crystal, symmetry, case, method, remark, result, lab value
ordered Ge0.5Si1.5C3, Cm, at 10 GPa, PBEsol, -, cell volume per atom 9 Å³/atom, -
Ag2 Cl3 Cs1, Immm, -, r²SCAN, -, mh* (harmonic average over directions) 1.061 m_0, -
B2 N1 P1, P-4m2, +1.6% biaxial strain in the (001) plane, GFN1-xTB (tight binding), -, mh* (harmonic average over directions) 0.415 m_0; energy relative to the unstrained structure 6.555 meV/atom; avg. in-plane stress (+ = tension) 7.218 GPa, -
C6 Mo1 Ta2 V3, P4mm, -, SevenNet-0 (machine-learned potential), -, elastic modulus C44 39.93 GPa; Poisson's ratio from the Hill-averaged bulk and shear moduli 0.411; longitudinal sound velocity vl (polycrystalline) 6.445 km/s; transverse elastic wave velocity in the polycrystal 2.502 km/s; θD from elastic constants 391.0 K, -
B3 BeS, -, "-1.5% biaxial strain in the (111) plane, other dimensions held", GW (G₀W₀@r2SCAN), -, computed bandgap energy 4.6 eV, unstrained BeS (F-43m): band gap 5.5 eV
P1 Ta1, I41md, -, SevenNet-l3i5 (machine-learned potential), without LO-TO splitting, highest-frequency Γ mode without LO–TO splitting 328 1/cm, "highest zone-centre phonon 411 cm⁻¹ (single crystal, Raman at room temperature)"
Al1 Cl8 Cu2 Ga1, C2, -, PET-OMat-S (machine-learned potential), -, formation energy -1.2 eV atom⁻¹, -
MgBe4SSe4, I-4m2, -, PBEsol, -, formation energy -0.9 eV atom⁻¹, -
C1 Ge4 Si1 Sn2, Fmm2, +0.8% uniaxial strain along [001], r²SCAN, -, computed bandgap energy 0.0 eV, -
Cs2ZrCl6, P-3m1, +0.5% uniaxial strain along [1-100], PET-OMAD-S (machine-learned potential), -, lowest ω_opt(Γ) (< 0 if imaginary) 41.69 1/cm, -
Ca2 La1 O6 Ta1, P21/c, -, PBEsol, -, cell volume per atom 14 Å³/atom, -
Ga3 Si1 Y4, Cm, -, PET-OMat-S (machine-learned potential), -, cell volume per atom 24 Å³/atom, -